Calculated properties

| formula | symmetry | case | theory | remark | highest zone-center phonon frequency [cm-1] | lab value |
|---|---|---|---|---|---|---|
| Cd$_{8}$PdV$_{3}$ | P4/mmm | - | MACE-MPA-0 (machine-learned potential) | not the ground state; without LO-TO splitting | 171 | - |
| ZrHfS$_{3}$Se | P3m1 | biaxial ε$_{∥}$ = +2.4%, (0001) plane | PBE+D3(BJ) | without LO-TO splitting | 315 | - |
| Zn2HgTe3 | I-4m2 | - | Stillinger-Weber (force field) | without LO-TO splitting | 270 | - |
| zinc-blende ZnS | F-43m | +2% strain along the [111] axis, no transverse cell relaxation | PBEsol | without LO-TO splitting | 272 | unstrained ZnS (F-43m): highest zone-centre phonon 276.9 cm⁻¹ (inelastic neutron scattering at room temperature) |
| MgZnTe2 | P3m1 | - | PBE | without LO-TO splitting | 251 | - |
| ZnMgSSe | P3m1 | - | PBEsol | without LO-TO splitting | 345 | - |
| SnSi3 | P21/m | on the lattice of GeSi3 | PBEsol | without LO-TO splitting | 547 | - |
| Co3Fe2Ni5 | P4/mmm | - | SevenNet-0 (machine-learned potential) | without LO-TO splitting | 281 | - |
| GaSc$_{4}$YN$_{6}$ | Cmmm | - | PET-MAD-S 1.6 (machine-learned potential) | without LO-TO splitting | 608 | - |
| In$_{2}$CuSbS$_{2}$ | I-4m2 | - | PET-MAD-S 1.6 (machine-learned potential) | without LO-TO splitting | 286 | - |
| Pb$_{3}$Si$_{3}$N$_{8}$ | P-6 | - | PET-OMat-S (machine-learned potential) | without LO-TO splitting | 867 | - |
| fluorite-type LuH$_{2}$ | - | biaxial ε$_{∥}$ = +1.5%, (110) plane | r²SCAN | without LO-TO splitting | 1202 | unstrained LuH2 (Fm-3m): highest zone-centre phonon 1200 cm⁻¹ (powder, Raman spectroscopy) |
| CoNi$_{3}$SiPb$_{3}$ | Pm | - | MACE-MPA-0 (machine-learned potential) | doubtful: it relaxed to a cell whose proportions differ from the given one's by over 8%; without LO-TO splitting | 406 | - |
| TiSiC$_{2}$ | P3m1 | biaxial ε$_{∥}$ = +1%, (0001) plane | PET-OMat-S (machine-learned potential) | without LO-TO splitting | 724 | - |
| GaAl2P2N | P3m1 | - | MACE-MPA-0 (machine-learned potential) | without LO-TO splitting | 650 | - |
| hcp Ru | P6$_{3}$/mmc | biaxial ε$_{∥}$ = -0.8%, (10-10) plane | PET-OMat-S (machine-learned potential) | without LO-TO splitting | 260 | - |
| SnGe$_{2}$S$_{3}$ | P-3m1 | - | SevenNet-l3i5 (machine-learned potential) | without LO-TO splitting | 256 | - |
| rock-salt BaS | Fm-3m | - | PBE | without LO-TO splitting | 137 | highest zone-centre phonon 150 cm⁻¹ (infrared reflection TO mode) |
| Al$_{4}$P$_{3}$As | Amm2 | uniaxial [010] strain of +2.4% | PBEsol | without LO-TO splitting | 423 | - |
| WAgO$_{3}$ | Pm-3m | - | PBE | without LO-TO splitting | 589 | - |
| ZrLiKS$_{3}$ | Cmcm | - | PET-OMAD-S+D3(BJ) (machine-learned potential) | without LO-TO splitting | 536 | - |
| AlNbTiC | P-6m2 | +3% strain along the [0001] axis, no transverse cell relaxation | PET-MAD-S 1.6 (machine-learned potential) | without LO-TO splitting | 644 | - |
| MoSiC$_{2}$ | P-4m2 | - | PBEsol | without LO-TO splitting | 703 | - |
| Cr$_{2}$PAs | P-6m2 | - | PET-OMat-S (machine-learned potential) | without LO-TO splitting | 299 | - |